Simulation summary

Calculations on CuZn2GaSe4 (space group I-42m) (constrained to the CuCd2GaSe4 lattice) with DFT-PBE yield a nearest-neighbor distance averaged over all atoms of 2.558 angstrom and an avg. NN distance at the Zn site (4 neighbors) of 2.590 angstrom. Calculations on CoAu2In3 (space group P3m1) with DFT-PBEsol yield a volume of 19.3 Å³/atom. Calculations on MoFeGa (space group I4mm) (uniaxial strain ∥ [001]: +2.4%) with AM05 (remark: doubtful) yield a volume of 12.8 Å³/atom. With DFT-PBE, we obtain for CuAl3 (space group R-3m) ((11-20) plane strained biaxially by +1%) (remark: doubtful) a strain perpendicular to the (11-20) plane of -1.040 %. Calculations on RuRhGa2 (space group Fm-3m) with WC yield a N(E) within ~0.2 eV of EF of 0.284 states/eV per atom and a ⟨vF⟩ of 7.651 10⁵ m/s. With DFT-PBEsol, we obtain for Ti4CN3 (space group P4/mmm) (+2% uniaxial strain along [001]) a N(E) within ~0.2 eV of EF of 0.402 states/eV per atom. Calculations on Au2ScGaSe4 (space group P-3m1) with r2SCAN+D3(BJ) yield a volume of 24.3 Å³/atom. With PET-OMAD-S (machine-learned potential), we obtain for Ba2CaWO6 (space group I4/m) ((110) plane strained biaxially by +2.4%) a volume of 15.1 Å³/atom. Experiment gives unstrained Ba2CaWO6 (I4/m) a volume of 14.81 Å³/atom (diffraction). With DFT-PBEsol, we obtain for PbSnSSe (space group R3m) a volume of 26.0 Å³/atom. With rev-vdW-DF2, we obtain for Ca2N (space group R-3m) a N(E) within ~0.2 eV of EF of 0.302 states/eV per atom and a ⟨vF⟩ of 4.621 10⁵ m/s. Calculations on Mo3Al5 (space group Pmmm) with MACE-MPA-0 (machine-learned potential) (remark: doubtful: it relaxed to a cell whose proportions differ from the given one's by over 8%) yield an incompressibility of 161 GPa. Calculations on TiVFe2 (space group P4/mmm) ((001) plane strained biaxially by +1%) with MACE-MPA-0 (machine-learned potential) yield a volume of 12.5 Å³/atom.